Simulation summary

## tetragonal Mo2CoNi (P4/mmm, No. 123)
GAM results
mean density of states in a window of roughly ±0.4 eV centred on EF: 0.910 states/eV per atom
spin polarization near the Fermi level: 4.32 %
max. atomic spin moment ms: 0.984 μ_B

## ZnIn2GeO6 (R3), Mg substituting for In (site 1 of 2), 1 in 8
DFT-r2SCAN results
net magnetic moment of the simulation cell (spin only): 1 μ_B
max. atomic spin moment ms: 0.062 μ_B

## hexagonal La2RuCo3 (P63/mmc, No. 194)
DFT-HSE06 results
computed energy gap: 0.00 eV

## monoclinic Sc2InN3 (C2/c, No. 15), (010)-oriented surface, thickness t = 14.4 Å
DFT-r2SCAN results
CBM depth below vacuum: 3.58 eV

## monoclinic W4Mo3 (C2/m, No. 12), neutral vacant tungsten site (site 2 of 2), calculated in a cell of 28 atoms
r2SCAN+D3(BJ)+SOC results
mean density of states in a window of roughly ±0.4 eV centred on EF: 0.519 states/eV per atom

## monoclinic Sr2Nb2O7 (C2/m, No. 12), neutral vacant strontium site, calculated in a cell of 33 atoms
DD-r2SCANH results
computed electronic gap between occupied and empty levels: 4.577 eV
net magnetic moment of the simulation cell (spin only): 2 μ_B
max. atomic spin moment ms: 0.853 μ_B

## tetragonal BeAg2SnS4 (I-4, No. 82), (100)-oriented surface, thickness t = 5.6 Å
DFT-HSE06 results
surface energy: 0.56 J m-2

## rhombohedral Co3Zn (R-3m, No. 166), (11-20)-oriented surface, thickness t = 3.8 Å
DFT-PBEsol results
computed energy gap: 0.00 eV

## orthorhombic Pt6Cu5As (Immm, No. 71), (001)-oriented surface, thickness t = 11.8 Å
DFT-r2SCAN results
mean density of states in a window of roughly ±0.2 eV centred on EF: 0.486 states/eV per atom

## L12 FeNi3 (Pm-3m, No. 221)
DFT (LDA) results
mean density of states in a window of roughly ±0.4 eV centred on EF: 0.821 states/eV per atom
spin polarization near the Fermi level: -60.77 %
max. atomic spin moment ms: 2.979 μ_B
experimental value: ordered moment 2.97 μB (Cu3Au type (L1_2), for Fe, 298 K, neutron diffraction and magnetization)

## Ta2WMoP4 (P-6m2), (11-20) surface, 8.1 Å film
r2SCAN+rVV10 results
surface energy: 2.87 J m-2

## hexagonal Ba3AlN3 (P63/m, No. 176)
PBEsol+D3(BJ) results
remark: doubtful: it includes the strain energy of another functional's geometry
formation energy per atom: -1.06 eV/atom

## orthorhombic CaN6 (Fddd, No. 70), selenium incorporated on the nitrogen sublattice (2-fold site), on 1 of 36 sublattice sites
DFT-HSE06 results
length of lattice vector a: 5.971 Å
cell parameter along the b axis: 11.18 Å
length of lattice vector c: 11.50 Å
⟨d⟩ from the doped site to its 2 NNs: 1.662 Å
lattice volume change on a per-atom basis: 1.896 %

## trigonal MgZn2SSe2 (P3m1, No. 156), (11-20)-oriented surface, thickness t = 8.0 Å
DFT-PBEsol results
CBM depth below vacuum: 3.66 eV

## SrMgAl4 (P6/mmm)
DFT-r2SCAN results
mean density of states in a window of roughly ±0.2 eV centred on EF: 0.473 states/eV per atom

## stannite Cu2ZnGeS4 (I-42m, No. 121), iridium incorporated on the copper sublattice, on 1 of 8 sublattice sites
PET-OMat-S (machine-learned potential) results
substitutional energy: 2.44 eV

## orthorhombic Ca3Pd2Au (Cmmm, No. 65)
DFT-PBEsol results
K0: 61 GPa

## MgWPt2 (P4/mmm), Cd substituting for Mg, 1 in 8
DFT-PBEsol results
substitutional energy: 0.65 eV

## orthorhombic VNi2Zn (Cmmm, No. 65)
DFT-HSE06 results
computed energy gap: 0.00 eV

## hexagonal Nb2CuZn3 (P63/mmc, No. 194), (10-10)-oriented surface, thickness t = 4.3 Å
DFT-r2SCAN results
work function φ: 4.15 eV

## Co2Al3 (R-3m), (10-11) surface, 7.1 Å film
DFT-HSE06 results
remark: doubtful: it includes the strain energy of another functional's geometry
surface energy: 1.30 J m-2

## GaSb (P42/mnm)
DFT-PBEsol results
volume: 30.2 Å³ per atom

## Cd3Zn2Te5 (I-4m2), (100) surface, 6.7 Å film
DFT-PBEsol results
computed minimum direct band gap: 1.488 eV
experimental value: Zn0.40Cd0.60Te (alloy, F-43m): band gap 1.84 eV (film, 4.5 K, exciton photoluminescence plus binding energy)

## 211 MAX phase Nb2AlC, bromine incorporated on the carbon sublattice, on 1 of 8 sublattice sites
DFT-r2SCAN results
length of lattice vector a: 3.117 Å
length of lattice vector c: 14.29 Å
⟨d⟩ from the doped site to its 6 NNs: 2.482 Å
lattice volume change on a per-atom basis: 3.237 %

## kesterite-type Cu2ZnSnS4, selenium incorporated on the zinc sublattice, on 1 of 4 sublattice sites
PBEsol+D3(BJ) results
remark: doubtful: it includes the strain energy of another functional's geometry
substitutional energy: 3.14 eV

## orthorhombic Ca2Cu3O5 (Cmmm, No. 65), silver incorporated on the calcium sublattice, on 1 of 8 sublattice sites
r2SCAN+D3(BJ) results
mean density of states in a window of roughly ±0.4 eV centred on EF: 0.263 states/eV per atom

## tetragonal SrRhGa6 (P4/mmm, No. 123), neutral vacant rhodium site, 32-atom host supercell, chemical potentials taken from the elemental phases
OFR2 results
remark: doubtful: it includes the strain energy of another functional's geometry
defect formation energy: 2.26 eV

## triclinic CsP2H3O6 (P-1, No. 2), antimony incorporated on the phosphorus sublattice (site 2 of 2), on 1 of 4 sublattice sites
DFT-PBEsol results
length of lattice vector a: 7.588 Å
cell parameter along the b axis: 7.770 Å
length of lattice vector c: 8.100 Å
⟨d⟩ from the doped site to its 3 NNs: 1.920 Å
lattice volume change on a per-atom basis: 6.870 %

## monoclinic HfTiS2Se2 (Pm, No. 6), 2D sheet, 1-layer
r2SCAN+D3(BJ) results
IP: 5.87 eV

## triclinic Y3Pb2Si2 (P-1, No. 2)
DFT-r2SCAN results
volume: 24.8 Å³ per atom

## monoclinic Y2Sc3GaN6 (C2/m, No. 12), (100)-oriented surface, thickness t = 20.6 Å
vdW-DF-cx results
CBM depth below vacuum: 2.55 eV

## CsKS (P4/nmm), neutral Cs vacancy, 24-atom cell
DFT-HSE06 results
remark: doubtful: the run may have ended in a false, metastable or unconverged electronic or spin state
computed electronic gap between occupied and empty levels: 0.000 eV